Calculated properties

| Formula | Symmetry | System | Functional | Volume [Å³ per atom] | measured |
|---|---|---|---|---|---|
| 4Hb-TaS2 | P63/mmc | +1.5% uniaxial strain along [1-100] | rev-vdW-DF2 | 19 | unstrained TaS2 (Fmm2): volume = 35.06 Å³/atom (diffraction) |
| Ca2ScSbO6 | Fm-3m | - | HSE06 | 13 | - |